rhombohedral Ca2CrOsO6 [R3] | r²SCAN | volume 12.3 Å³/atom
RbClO4 [P-3m1] | r²SCAN+rVV10 | volume 19.9 Å³/atom; vs experiment: RbClO4 (Pnma): volume 16.82 Å³/atom (diffraction)
monoclinic Ra2AcBiO6 [C2/m] | r²SCANh | volume 18.1 Å³/atom
orthorhombic Y3Pd2Si3 [Cmcm] | r²SCAN | volume 19.6 Å³/atom
LiMn2FeO4 [I-4] | r²SCAN | volume 11.8 Å³/atom
hexagonal W2I3Cl3 [P-62m] | r²SCAN+U+rVV10 | volume 35.3 Å³/atom
YOs2Si2 [I4/mmm] | r²SCAN+rVV10 | volume 16.6 Å³/atom
K2AgF4 [P21/c] | r²SCAN | volume 17.3 Å³/atom; vs experiment: K2AgF4 (Cmce): volume 17.95 Å³/atom (200 K, diffraction)
KFeO2 [Pbca] | r²SCAN+U | volume 15.6 Å³/atom; vs experiment: volume 15.55 Å³/atom (diffraction)
rhombohedral SrPd2Zn [R-3m] | r²SCAN | volume 19.2 Å³/atom
CsAs4O6Cl [R-3m] | r²SCAN+rVV10 | volume 21.8 Å³/atom
monoclinic TaOs2B [C2/m], without spin polarization | r²SCAN | volume 12.9 Å³/atom
tetragonal Pd5AgP [P4/mmm] | r²SCAN | volume 15.3 Å³/atom
trigonal NiF2 [P-3m1] | r²SCAN+U+rVV10 | volume 11.4 Å³/atom; vs experiment: NiF2 (P42/mnm): volume 11.11 Å³/atom (diffraction)
monoclinic Cu2SiS3 [Cc] | r²SCAN | volume 17.4 Å³/atom
tetragonal Li2Mn3CuP3 [P-4m2] | r²SCAN | volume 15.5 Å³/atom